r²SCAN predicts that PdAuNiSn2 (space group P3m1) has an E_f of -0.21 eV/atom.

PET-OMat-S (machine-learned potential) predicts that Sn7SSe5Te (space group R3m) has a V/N of 28.2 Å^3/atom.

GGA-PBEsol gives CrVCoSi (space group F-43m) a bulk elastic modulus of 253 GPa.

HSE predicts that ScWO4 (space group Cmmm) (remark: doubtful: the cells may be in different spin or electronic states, so their differences needn't come from the stated change) has a theoretical energy gap of 0.00 eV.

GGA-PBEsol predicts that Cr4PdGaS8 (space group F-43m) has a bulk elastic modulus of 104 GPa.

r2SCANh gives ordered In0.5Ga0.5As0.25P0.75 (space group C2) (remark: doubtful: it includes the strain energy of another functional's geometry) a ΔH_mix relative to InGaP2 (I-42d) and InGaAs2 (I-42d) of 3.345 meV/atom.

CHGNet 0.3.0 (machine-learned potential) predicts that L12 VPt3 (-3% [001] uniaxial strain) has a strain energy of 3.219 meV/atom and a longitudinal stress in uniaxial tension (+) or compression (−) of -2.164 GPa.

GGA-PBEsol gives CoSn (space group P21/m) (remark: doubtful: it relaxed to a cell whose proportions differ from the given one's by over 8%) an E_f of -0.01 eV/atom. Experimentally, CoSn (P6/mmm) has a formation enthalpy of -7 kcal/mol (298 K).

PBEsol+D3(BJ) predicts that Au2GaBS4 (space group I-4) has a hole effective mass mh* harmonically averaged over directions of 0.658 m_e.

GGA-PBEsol gives K2TeBr4I2 (space group I4/mmm) a CBM effective mass of 0.30 m_e.

PET-OMat-S+D3(BJ) (machine-learned potential) gives BeO (space group P42/mnm) (+2.4% biaxial strain in the (001) plane) a V/N of 7.5 Å^3/atom. In the lab, unstrained BeO (P42/mnm) shows a volume of 6.97 Å³/atom (diffraction).

BLYP predicts that SrAg2SnSi (space group I4mm) has an E_f of -0.26 eV/atom.

GGA-PBEsol predicts that Ca2PbS3 (space group P-3m1) has a single-crystal elastic constant C13 of 43.43 GPa, a single-crystal elastic constant C33 of 102.0 GPa, a single-crystal elastic constant C44 of 49.38 GPa, a ν_VRH of 0.246, a polycrystalline P-wave velocity of 4.955 km s⁻¹ and a polycrystalline transverse sound velocity of 2.875 km s⁻¹.

PET-OMat-S+D3(BJ) (machine-learned potential) gives CaBi2TiO6 (space group R3) (at 6 gigapascals) a V/N of 13.2 Å^3/atom.

vdW-DF-cx gives oxygen (space group Cmcm) (at 3 gigapascals) a theoretical energy gap of 1.02 eV.

MACE-MPA-0 (machine-learned potential) gives Lu2Sc4TaO12 (space group P1) a Voigt–Reuss–Hill shear modulus of 69.38 GPa, a Young's modulus E in the Hill approximation of 181.3 GPa, a highest Gamma-point phonon wavenumber of the calculated cell of 738.1 1/cm, a ΔH_mix relative to Sc6TaO12 (R-3) and Lu6TaO12 (R-3) of -0.615 meV/atom, a ν_VRH of 0.306 and a polycrystalline P-wave velocity of 6.197 km s⁻¹.

B3LYP gives tungstic oxide (space group P-421m) ((001) in-plane biaxial strain of -0.75%) a V/N of 14.2 Å^3/atom. Experiment gives unstrained WO3 (P21/c) a volume of 13.22 Å³/atom (diffraction).

r²SCAN predicts that KCuI2 (space group I-42d) has a theoretical lowest direct band-gap energy E_dir of 1.976 eV.

HSE gives ordered Ta2W0.5Mo0.5 (space group P4/mmm) a DOS within ~0.2 eV of EF of 0.788 states/eV per atom.

GGA-PBEsol predicts that MgTiGa2 (space group P4/mmm) (lattice fixed to that of MgZrGa2) has a product of resistivity and electron mean free path in the ab plane of 15.72 10⁻¹⁶ Ω m² and a (ρλ)_c of 14.23 10⁻¹⁶ Ω m².

HISS+SOC gives ordered In0.5Al0.5P (space group I-42d) ((001) in-plane biaxial strain of -3%) a theoretical energy gap of 2.49 eV. Measurements on In0.5Al0.5P (zincblende random alloy, F-43m) find a smallest direct gap of 2.6 eV (film, low-temperature optical absorption).

HSE predicts that CuNb2Sb3 (space group P-4m2) (-1.5% uniaxial strain along [001]) has a DOS within ~0.2 eV of EF of 0.439 states/eV per atom, a strain energy of 2.669 meV/atom and a longitudinal stress in uniaxial tension (+) or compression (−) of -3.267 GPa.

r²SCAN gives CuGa3As2Te2 (space group P-4m2) a hole effective mass mh* harmonically averaged over directions of 0.112 m_e.

r2SCAN+D3(BJ) gives Sn3PtS6Se2 (space group P3m1) (+1.2% [11-20] uniaxial strain) a V/N of 23.0 Å^3/atom.

LDA predicts that Ni2CuPb (space group I4/mmm) has a V/N of 13.0 Å^3/atom.

GGA-PBEsol predicts that dilead trioxide (space group P21/c) (remark: without LO-TO splitting) has a highest optical phonon frequency at Γ of 546 1/cm.

r²SCAN predicts that Sc2SbSe (space group R-3m) has a V/N of 22.8 Å^3/atom.

PET-OMAD-S (machine-learned potential) predicts that ordered MgGeP0.5Sb1.5 (space group C2) has an E_f of -0.09 eV/atom.

PBEsol+D3(BJ) gives Au2SbAsS4 (space group P1) a theoretical energy gap of 1.00 eV.

rVV10 gives Ti3S3Se2Te (space group Cm) a V/N of 22.1 Å^3/atom.

PET-OMat-S (machine-learned potential) predicts that YCu3Al2 (space group P6/mmm) has an E_f of -0.36 eV/atom.

r²SCAN gives GeSi5 (space group P3m1) (remark: without LO-TO splitting) a highest optical phonon frequency at Γ of 507 1/cm.